First-principles data

BLYP run on MnCsBr₃ (P6₃/mmc) finished: calculated E_g^dir = 2.17 eV
BLYP run on monoclinic NiP₂ finished: calculated E_g^dir = 0.67 eV; vs lab value: optical gap = 0.73 eV (298 K)
r2SCAN+D3 run on zinc-blende MgS finished: calculated E_g^dir = 4.22 eV
G0W0 from PBE run on vacancy-ordered double perovskite Cs₂TeBr₆, on the r2SCAN+rVV10 structure finished: calculated E_g^dir = 3.59 eV
HSE06 hybrid DFT run on orthorhombic InLaO₃ finished: calculated E_g^dir = 4.34 eV
QSGW with the vertex run on cubic In₂CdS₄, on the r2SCAN structure finished: calculated E_g^dir = 2.68 eV; vs lab value: smallest direct gap = 2.5 eV (300 K, reflectivity)
HSE06 hybrid DFT run on monoclinic Bi₂O₃, on the r2SCAN structure finished: calculated E_g^dir = 3.59 eV; vs lab value: Bi2O3 (β, tetragonal, P-421c): band gap = 2.58 eV
HSE06 hybrid DFT run on β-MoMgO₄ (C2/m) finished: calculated E_g^dir = 5.43 eV; vs lab value: optical gap = 4.97 eV (the energy at which the edge's Urbach tails converge, from 100 to 500 K, by optical absorption, on a single crystal)
PBE+U run on kieserite-type FeSO₄·H₂O finished: calculated E_g^dir = 3.69 eV
HISS run on Li2In2SiSe6 (Cc), on the r2SCAN+rVV10 structure finished: calculated E_g^dir = 2.82 eV; vs lab value: band gap = 2.54 eV (powder)
G0W0 from HSE06 run on YAG (Al₅Y₃O₁₂), on the r2SCAN structure finished: calculated E_g^dir = 7.83 eV; vs lab value: band gap = 8.0 eV
r2SCAN0 run on tetragonal scheelite VBiO₄ (I4₁/a) finished: calculated E_g^dir = 4.43 eV